Computed values

When zinc-blende GaP (F-43m) (+1.6% biaxial strain in the (001) plane) is calculated with PET-OMAD-S (machine-learned potential), the atomic volume is 20.4 Å³/atom. Experimentally, unstrained GaP (F-43m) has a volume of 20.24 Å³/atom (diffraction).
We ran LAK on ordered Mg0.5Zn0.5O (R3m) and found that its atomic volume is 12.1 Å³/atom.